First-principles data

Experimentally, GaTe0.5Se0.5 (alloy, monoclinic, C2/m) has a band gap of 1.8 eV (nanostructure, photoluminescence). With PBE+D3(BJ), we obtain for ordered GaTe0.5Se0.5 (space group P-6m2) (under biaxial strain of +2.4% in the (0001) plane) a theoretical band gap Eg of 0.0 eV.

With GGA-PBE, we obtain for an ultrathin sheet of SnMoS4 (isotropic in-plane strain of +1%) an electronic DOS in a window of about ±0.2 eV centered on the Fermi energy of 0.396 states/eV per atom, a strain-induced change in total energy of 1.805 meV per atom and a mean in-plane stress (σxx + σyy)/2 (negative in compression) of 0.827 N/m.

With GGA-PBE, we obtain for a sheet of BiIn2SbTe6 (+2% uniaxial strain along a shortest lattice vector) a lateral strain ε_lat (in-plane) of -1.002 %.

With rev-vdW-DF2, we obtain for ordered Sn0.5Ge0.5S (space group P4mm) (remark: without LO-TO splitting) a highest optical phonon frequency at Γ of 204 1/cm.

Measurements on BaSi2 (Pnma) find a volume of 29.03 Å³/atom (diffraction). Calculations on barium disilicide (space group Pnma) with PET-MAD-S 1.6 (machine-learned potential) yield a V/N of 29 Å3/atom.

With MACE-MPA-0 (machine-learned potential), we obtain for Ti2CN (space group Cmmm) (under +4.5% shear between [100] and [010]) a strain-induced change in total energy of 13.41 meV per atom and a shear stress τ of 9.758 GPa.

Experiment gives GeS (amorphous) a density of 3.31 g/cm³ (freshly precipitated powder). With r²SCAN, we obtain for cubic germanium monosulfide (space group Fm-3m) a unit-cell edge length a of 5.388 Å, a density ρ of 4.445 g/cm³ and an average nearest-neighbor distance of 2.694 Å.

With GGA-PBE, we obtain for RbLiBa2Cl6 (space group P4/mmm) (at 3 GPa) a me* of 0.59 m_e.

With GGA-PBEsol, we obtain for RuCoCu4Al6 (space group P2/m) (at 6 GPa) a d_max from Al to its first coordination shell of 3.093 Å and a ΔV/V of -4.024 %.

With r²SCAN, we obtain for Cs2SnBrI5 (space group I4mm) (remark: doubtful) a directionally averaged hole effective mass (harmonic mean) of 0.895 m_e.

Calculations on Ta3SbO10 (space group Pmm2) with PET-OMat-S (machine-learned potential) yield a lowest ω_opt(Γ) (< 0 if imaginary) of 45.99 1/cm.

With GGA-PBE, we obtain for YScIn2O6 (space group P-3m1) a me* of 0.33 m_e.